[TM] Yb5Au3 (space group I4/mcm), neutral interstitial Au, 32 atoms/cell: density of states N(E) averaged over approximately EF ± 0.4 eV = 0.498 states/eV per atom
[rev-vdW-DF2] Bi3SbS8 (space group Cm): formation energy from the elements = -0.40 eV/atom
[r2SCAN+SOC] Pd8Al2Sb (space group C2/m), (1 0 0) surface plane, 13.2 Å thick film (remark: doubtful: it includes the strain energy of another functional's geometry): specific surface energy = 1.64 J m-2
[DFT (LDA)] Mg7ScRh2Ag6 (space group I4mm): formation energy from the elements = -0.38 eV/atom
[DFT-r2SCAN] B19′ NiTi, (1 0 0) surface plane, 8.4 Å thick film (remark: doubtful: it includes the strain energy of another functional's geometry): specific surface energy = 2.29 J m-2
[DFT-r2SCAN] VCo3 (space group Pm-3m): a-axis length = 3.476 Å; vs measured: a = 3.564 Å (polycrystal, X-ray diffraction)
[DFT-PBEsol] Mn2Co3Ge (space group P-3m1): a-axis length = 3.989 Å, c-axis length = 9.787 Å
[GW (G₀W₀@r2SCAN)] MgCd2SnO4 (space group Amm2), neutral Cd-on-Mg antisite, 32-atom cell: theoretical energy of the lowest unoccupied state relative to the highest occupied state = 1.332 eV
[DFT-PBEsol] CuMnSeTe (space group Cm), neutral Se interstitial, 32-atom cell, from the pure elements: ΔEf = -0.11 eV
[DFT-PBEsol] ordered Ba2Ga3Al4Si0.5Ge0.5 (space group I-42m) (remark: doubtful): density of states N(E) averaged over approximately EF ± 0.4 eV = 0.238 states/eV per atom
[r2SCAN+rVV10] Mg5VRh6 (space group Cmmm), (0 1 0) surface plane, 19.4 Å thick film: work function = 4.07 eV
[vdW-DF2] MgHf5N6 (space group C2/m), (010) surface, 14.2 Å film (remark: doubtful: it includes the strain energy of another functional's geometry): specific surface energy = 2.62 J m-2
[DFT-r2SCAN] Zr2GaC (space group R-3m), (11-20) surface plane, 9.9 Å thick film: average nearest-neighbor distance = 2.384 Å, z_max − z_min of the slab's atomic positions = 8.217 Å, minimum interatomic distance = 2.169 Å
[DFT-HSE06] fergusonite LuNbO4 (space group C2/c): theoretical maximum bandgap in the neighbourhood of the Fermi energy = 5.290 eV, theoretical energy of the lowest unoccupied state relative to the highest occupied state = 5.290 eV
[SevenNet-l3i5 (machine-learned potential)] Mn2IrSi (space group F-43m): volume = 12.7 Å³ per atom
[PBEsol+D3] anti-K2NiF4-type K4OBr2, (1 0 0) surface plane, 5.1 Å thick film: IP = 2.31 eV
[DFT-HSE06] MgScZr (space group P4/nmm), (0 0 1) surface plane, 13.4 Å thick film: density of states N(E) averaged over approximately EF ± 0.2 eV = 1.037 states/eV per atom
[DFT-r2SCAN] CaHF (space group F-43m): median optical excitation energy = 9.300 eV, mixing energy relative to CaF2 and CaH2 in the Fm-3m structure = 10.33 meV/atom
[AM05+SOC] La4Po3Te (space group Pm-3m): density of states N(E) averaged over approximately EF ± 0.4 eV = 0.779 states/eV per atom
[DFT-r2SCAN] TiNb4Mo5 (space group P4/mmm), (1 1 0) surface plane, 4.5 Å thick film: specific surface energy = 2.67 J m-2
[SCAN+rVV10] NbPtS3Se (space group Pm), neutral vacant S site (site 3 of 3), pure-element reservoirs, 24-atom supercell (remark: doubtful: it includes the strain energy of another functional's geometry): ΔEf = 0.56 eV
[r2SCAN+D3(BJ)] Y6Si2CI6 (space group C2/m): mean C–neighbor distance (6 nearest neighbors) = 2.626 Å, mean Si–neighbor distance (6 nearest neighbors) = 2.852 Å
[evGW0+BSE] ordered MoS0.5Te1.5 (space group Pmn21), isolated sheet, 1-layer slab: lowest direct exciton binding energy = 0.456 eV, lowest dipole-allowed exciton energy = 1.578 eV
[DFT (LDA)] KAgSe (space group P4/nmm): theoretical band gap Eg = 0.34 eV
[DFT-PBEsol] ordered ZrMo0.5W1.5O8 (space group P1): volume = 12.7 Å³ per atom
[DFT-PBEsol] CsLiHgF6 (space group P312), (11-20) surface plane, 10.9 Å thick film (remark: doubtful: the cells may differ in a second way, such as a distortion that only some of them made, so their differences needn't come from the stated change): specific surface energy = 0.09 J m-2
[DFT-HSE06] Fe2Pd6Cu (space group Fmmm), (1 0 0) surface plane, 3.9 Å thick film: work function = 4.69 eV
[B3LYP] ordered YAgSe0.25S0.75Te (space group Pm): theoretical band gap Eg = 2.68 eV
[DFT (LDA)] YRhZn (space group P31m), neutral Rh antisite on the Y site, 27 atoms/cell: density of states N(E) averaged over approximately EF ± 0.4 eV = 0.504 states/eV per atom
[DFT-r2SCAN] CuTiGe (space group I4/mmm), substitutional Al impurity at the Ge site, 1 out of 18: substitution energy E_sub = 0.83 eV
[DFT-HSE06] HfGeSi2O8 (space group Immm), neutral vacant O site (next to 2 Si), 36 atoms/cell: theoretical maximum bandgap in the neighbourhood of the Fermi energy = 1.993 eV, theoretical energy of the lowest unoccupied state relative to the highest occupied state = 1.993 eV
[MACE-MPA-0 (machine-learned potential)] SiGeC3 (space group Cm): volume = 10.4 Å³ per atom